PET-OMat-S (machine-learned potential) run on Ga2AlN2P (P3m1), at p = 10 GPa finished: volume = 13.1 Å³ per atom
mBEEF run on CoCN2 (P63/mmc) finished: density of states within about 0.2 eV of the Fermi level = 0.344 states/eV per atom
PBEsol+U run on Ba2Fe2O5 (P4/mmm), spins up-down-up-down (remark: doubtful) finished: energy relative to the parallel start = -222.2 meV per Fe atom
r²SCAN+rVV10 run on Zr3SSe3Te2 (Cm) finished: theoretical band gap = 0.00 eV
PET-OMat-S (machine-learned potential) run on Fe2Pt2Ni3 (Cmmm), under uniaxial strain of -0.5% in the [100] direction finished: volume = 12.3 Å³ per atom
mTASK run on Cs4Ag2AsP (Amm2) (remark: doubtful) finished: mean electron effective mass = 0.56 electron masses
PET-OMat-S (machine-learned potential) run on VRuCoAl (P4mm), in the unit cell of VRuCoGa finished: elastic constant C44 = 98.90 GPa, Poisson's ratio (Hill average) = 0.286, longitudinal speed of sound in a polycrystal = 6.422 km/s, transverse speed of sound in a polycrystal = 3.513 km/s, elastic Debye temperature = 497.1 K
PET-OMat-S (machine-learned potential) run on Hf4RuAg3 (P4/mmm) finished: formation energy = -0.15 eV per atom
PBEsol run on Pt4CoNiCu8 (P2/m) finished: density of states within about 0.4 eV of the Fermi level = 0.621 states/eV per atom, spin polarisation near the Fermi level = -35.16 %, largest spin moment on one atom = 1.656 μB
PET-OMat-S (machine-learned potential) run on Ba6Ni5O15 (R32), +2% biaxial strain in the (10-10) plane finished: volume = 14.7 Å³ per atom
r2SCAN run on PtZn2Ge (P63/mmc), under biaxial strain of +3% in the (0001) plane finished: volume = 16.7 Å³ per atom
r2SCAN run on Ag2Cu3CoSn2 (Pm), at p = 4 GPa finished: density of states within about 0.2 eV of the Fermi level = 0.468 states/eV per atom
DD-RSH-CAM run on Sr2TeI2 (R-3m) finished: theoretical smallest direct gap = 5.055 eV
r2SCAN run on hexagonal VB2 finished: density of states within about 0.4 eV of the Fermi level = 0.364 states/eV per atom
r2SCAN run on TlVF6 (R-3) finished: bulk modulus = 13 GPa
PBEsol run on Ca2MgHgSb4 (I-4m2) (remark: doubtful: the k-mesh, or the interpolation on it, may be too coarse) finished: density of states within about 0.2 eV of the Fermi level = 0.158 states/eV per atom
PBEsol+DMFT run on CoPt2Pd3 (R32) finished: largest lasting moment of a d shell in the paramagnet = 1.723 μB, largest instantaneous moment of a d shell = 1.966 μB, mass enhancement of the quasiparticles = 2.087
HSE03 run on TiVO4 (Pmc21), +0.75% biaxial strain in the (001) plane finished: net magnetic moment = 0.17 μB per atom
PBEsol run on CsTl2TaSe4 (I-42m) (remark: doubtful) finished: transverse speed of sound in a polycrystal = 0.976 km/s, elastic Debye temperature = 102.1 K
r²SCAN+D3(BJ) run on S (Pnnm), -1.5% biaxial strain in the (001) plane finished: hole mass (harmonic mean over directions) = 1.159 m_e, energy relative to the unstrained cell = 1.235 meV/atom, mean in-plane stress, positive in tension = -0.438 GPa
MGGAC run on CoIrSb2O8 (P-1), +1.5% biaxial strain in the (010) plane finished: density of states within about 0.4 eV of the Fermi level = 0.429 states/eV per atom
PBEsol run on CsHg2AlTe4 (I222) finished: theoretical band gap = 1.17 eV
rVV10 run on CS2 (P42/mnm) (remark: without LO-TO splitting) finished: highest zone-center phonon frequency = 1478 cm⁻¹ [expt.: CS2 (Cmce): highest zone-centre phonon = 1530 cm⁻¹ (ATR infrared)]
HSE06+D3(BJ) run on C4H4AlI3N2 (P-1), in the unit cell of C4H4GaI3N2 finished: theoretical smallest direct gap = 3.196 eV
r²SCAN+rVV10 run on Ta2Nb3Pt (Cmmm) finished: density of states within about 0.2 eV of the Fermi level = 0.792 states/eV per atom
r2SCAN run on LiAlC4N4 (P-43m) finished: theoretical band gap = 6.51 eV
PBEsol+D3(BJ)-ATM run on KCN (Cc), at 0.5 GPa finished: theoretical band gap = 5.18 eV
rVV10 run on C4H12Br4CuN2 (C2/c), at 6 GPa finished: net magnetic moment = 0.04 μB per atom
r2SCAN run on Y2Ga2Ge2N (I4/mmm), at p = 7.5 GPa finished: volume = 17.4 Å³ per atom
r2SCAN run on CoPt4 (I4/mmm), magnetic ordering: ferromagnetic finished: density of states within about 0.4 eV of the Fermi level = 1.089 states/eV per atom, spin polarisation near the Fermi level = -23.60 %, largest spin moment on one atom = 2.190 μB
HSE06 run on stannite Cu2CdSnS4 (I-42m) finished: lattice constant a = 5.618 Å, lattice constant c = 10.91 Å, density = 4.691 g/cm³, mean distance to the nearest neighbour = 2.378 Å, shortest distance from Sn to its first shell of neighbours = 2.416 Å, longest distance from Sn to its first shell of neighbours = 2.416 Å [expt.: a = 5.586, c = 10.834 Å (stannite, 300 K), density = 4.77 g/cm³ (tetragonal, X-ray density)]
SevenNet-l3i5 (machine-learned potential) run on BaSrCa2Sb2O (I4mm) (remark: without LO-TO splitting) finished: highest zone-center phonon frequency = 265 cm⁻¹